First-principles data

| compound | symmetry | method | mean atomic volume [Å³ per atom] | experiment |
|---|---|---|---|---|
| orthorhombic Y₂MgRh₂ | #71 | r2SCAN | 20.8 | - |
| cubic AlTi₁₅N₁₆ | #229 | r2SCAN | 9.4 | - |
| hexagonal BaZnSiO₄ | #173 | r2SCAN | 14.9 | - |
| monoclinic Hf₆N₅ | #12 | r2SCAN | 12.6 | - |
| orthorhombic RhGe | #62 | r2SCAN | 15.1 | volume = 15.01 Å³/atom (diffraction) |
| tetragonal BeHgSi₂P₄ | #82 | HSE06 | 18.7 | - |
| orthorhombic La₂AuZn₃ | #69 | r2SCAN | 23.0 | - |
| triclinic SnMo₇(P₂O₇)₈ | #2 | r²SCAN+U | 13.0 | - |
| YPb2 | I4/mmm | r2SCAN | 28.8 | YPb2 (Cmcm): volume = 27.77 Å³/atom (diffraction) |
| β-CdP₂ | - | r2SCAN | 23.3 | volume = 23.04 Å³/atom (diffraction) |
| trigonal Zr₂CoCuGe₂ | #156 | r²SCAN+rVV10 | 15.9 | - |
| hexagonal DyIr₃B₂ | #191 | r2SCAN | 13.3 | - |
| ZnGeO3 | C2/c | r2SCAN | 11.2 | - |
| calcite-type ZnCO₃ | - | r²SCAN+rVV10 | 9.2 | volume = 9.39 Å³/atom (diffraction) |
| cubic CuO | #216 | r2SCAN | 11.2 | CuO (C2/c): volume = 9.85 Å³/atom (diffraction) |
| rhombohedral Bi₃Se₄ | #166 | rev-vdW-DF2 | 29.1 | volume = 29.67 Å³/atom (diffraction) |
| monoclinic BaLa₂F₈ | #12 | PBE0 | 16.2 | - |
| ScFeB4 | Pbam | r2SCAN | 8.6 | - |
| triclinic Hg₁₆Cd₁₅TcO₁₆Se₁₆ | #1 | r2SCAN | 21.4 | - |
| cubic Sc₄Ge₃ | #220 | r²SCAN+rVV10 | 19.9 | - |
| tetragonal Ba₃Sc₂O₆ | #139 | r²SCAN+rVV10 | 16.6 | - |
| Sr3Ga4O9 | P-1 | HSE06 | 15.2 | - |
| monoclinic Hf₁₅VO₃₂ | #8 | r2SCAN | 9.9 | - |
| monoclinic Pb₇Ti₈SiO₂₄ | #8 | r2SCAN | 13.2 | - |